Simulation summary

WVS2Te2 (space group P3m1) / r2SCAN+rVV10 / net magnetization: 0.15 μB per atom
TaPt3Se8 (space group P2/m), +3.6% biaxial strain in the (100) plane, other dimensions held / PBE+D3(BJ) / ΔE vs. the undeformed cell: 27.84 meV atom⁻¹ / mean in-plane stress (negative in compression): 5.572 GPa
ZrLa2PbO6 (space group P21/c, No. 14) / DFT (r2SCAN) / calculated minimum direct band gap: 1.292 eV
ordered BaSnSe1.5Te1.5 (space group Cm, No. 8) / DFT-LDA / density of electronic states g(E) within roughly 0.2 eV on either side of the Fermi level: 0.181 states/eV per atom
C15 Zn2Hf / DFT (PBEsol) / bulk modulus: 125 GPa
TaZrCN (space group P4/mmm) / PET-OMat-S (machine-learned potential) / elastic constant C44: 122.6 GPa / Poisson's ratio (Voigt–Reuss–Hill average): 0.256 / speed of sound (longitudinal, polycrystalline): 6.753 km s⁻¹ / speed of sound (shear waves, polycrystal): 3.865 km s⁻¹ / Debye temperature from elastic constants: 563.5 K
GeTe (space group F-43m) / DFT (PBEsol) / mass per unit volume: 4.584 g/cm³ / mean NN distance: 2.867 Å / cell length a: 6.620 Å / minimum distance from Ge to any other atom: 2.867 Å; vs experimental value: GeTe (R3m): density = 6.14 g/cm³
WCd2ZnN4 (space group Pc, No. 7) / DFT (r2SCAN) / minimum first-shell coordination distance d_min of W: 1.866 Å / maximum distance from W to its first-shell neighbors: 1.891 Å
TaRuO4 (space group Cmmm, No. 65) / AM05 (remark: doubtful: it includes the strain energy of another functional's geometry) / formation energy: -2.04 eV/atom
In3GaSe3S, sheet, +1.2% biaxial strain in its plane / DFT (PBEsol) (remark: doubtful) / conduction band minimum below the vacuum level: 4.64 eV
ordered W0.5Mo0.5S2 (space group P-3m1, No. 164), under biaxial strain of +1.5% in the (0001) plane, other dimensions fixed / revPBE / calculated Eg: 0.71 eV; vs experimental value: unstrained W0.5Mo0.5S2 (alloy, P63/mmc): band gap = 1.4 eV (photoluminescence at ambient conditions)
ordered Cd0.25Mg0.75S (space group P3m1, No. 156) / DFT (PBEsol) (remark: without LO-TO splitting) / highest phonon wavenumber at q = 0 (without LO–TO splitting): 384 cm^-1